DFT results

HSE12 run on rubidium sodium manganese fluoride Rb2NaMnF6, (100)-oriented slab, t ≈ 12 Å, outermost F atoms replaced with H finished: calculated bandgap = 0.16 eV
HSEsol run on PbGaIO6 in P312, (11-20) surface plane, 7.8 Å thin film finished: calculated bandgap = 3.44 eV
PBEsol+D3(BJ) run on Mg2Ga intermetallic in P-62m, (10-10) surface plane, 14.0 Å thin film finished: calculated bandgap = 0.00 eV
GGA-PBEsol run on PtPd3K4Rb2Cs2Te8 in P1 finished: calculated bandgap = 0.61 eV
HSE run on YZrZn2 in P4/mmm, (110) surface, 9.6 Å film finished: calculated bandgap = 0.00 eV
HSE run on Cs3K2AuAs2, (11-20) film, about 9 Å thick (on the ordered crystal's own axes) finished: calculated bandgap = 0.54 eV
HSE run on Ag3Ba2Se2S2 in I4/mmm finished: calculated bandgap = 0.00 eV
v2-sregTM run on hafnium gallium nitride Hf2GaN in P63/mmc finished: calculated bandgap = 0.00 eV
HSE run on strontium zinc oxide Sr2ZnO3 in C2/c, (001) surface plane, 5.9 Å thin film finished: calculated bandgap = 3.18 eV
HSE run on Y4SiSe3 in I4/mmm, (100) surface plane, 8.6 Å thin film finished: calculated bandgap = 0.00 eV
EV93 run on ordered W0.5Mo0.5S1.5Se0.5 in Cm, 2D slab, 2L finished: calculated bandgap = 1.03 eV
r2SCAN0 run on Ba4N2BrI in C2/m finished: calculated bandgap = 2.80 eV
HSE run on hafnium niobium aluminum carbide Hf3NbAl2C2 in P3m1 finished: calculated bandgap = 0.00 eV
HSE run on MnNi3Ga, (110) film, about 8 Å thick (on the ordered crystal's own axes), with Au for the outermost Ni finished: calculated bandgap = 0.00 eV
LDA run on TiCs2Br5I in I4mm, (100) surface plane, 11.5 Å thin film finished: calculated bandgap = 1.20 eV
GAM run on ordered ZnS0.4Se0.2Te0.4 in Cm, (010) surface plane, 8.1 Å thin film finished: calculated bandgap = 2.18 eV
vdW-DF-cx run on tantalum niobium tungsten silicide TaNb2W2Si10 in Fmmm, (010) surface plane, 8.0 Å thin film finished: calculated bandgap = 0.00 eV
HSE run on magnesium gallium aluminum oxide MgGaAlO4 in Imma finished: calculated bandgap = 5.73 eV
HSE run on tantalum nickel germanide TaNiGe in Pnma, (010) surface plane, 7.5 Å thin film finished: calculated bandgap = 0.00 eV
evGW0@PBEsol run on rocksaline MoMgN2 finished: calculated bandgap = 1.37 eV
HISS+SOC run on Ta2NbRu in Fm-3m, (110) surface, 11.3 Å film finished: calculated bandgap = 0.00 eV
HSE06+D3(BJ) run on AgP2F12 in P-1, 2D slab, 1L finished: calculated bandgap = 0.00 eV
r²SCAN run on zirconium manganese aluminum silicide Zr3MnAl3Si2 in P-62m finished: calculated bandgap = 0.00 eV
HSE run on cesium strontium tin selenide Cs2SrSn2Se4 in C2/m finished: calculated bandgap = 1.22 eV
HSE run on Pt4Zn3Al intermetallic in Fmmm finished: calculated bandgap = 0.00 eV
GGA-PBEsol run on Mg5HfAg4 intermetallic in P4/mmm, (110) surface plane, 8.9 Å thin film finished: calculated bandgap = 0.00 eV
HSE run on Sr4Mg3Ag intermetallic, (110)-oriented slab, about 11 Å thick, orientation given in the ordered crystal's axes, with barium in place of the outermost strontium finished: calculated bandgap = 0.00 eV
DD-r2SCANH run on CsY2Br7 in Cmmm finished: calculated bandgap = 5.26 eV
HSE run on Ca3Ir2Zn3 intermetallic in Cmcm, (001) surface plane, 14.8 Å thin film finished: calculated bandgap = 0.00 eV
HSE03 run on InSn3Se4 in P4/mmm, (110) surface, 8.9 Å film finished: calculated bandgap = 0.00 eV
HSE12s run on strontium carbide SrC2 in C2/m finished: calculated bandgap = 3.78 eV
HISS run on ScVO4 in P2/c, (010) surface, 10.4 Å film finished: calculated bandgap = 4.53 eV [experiment: bulk ScVO4 (I41/amd): optical gap 3.49 eV (77 K, lowest band of the luminescence excitation spectrum)]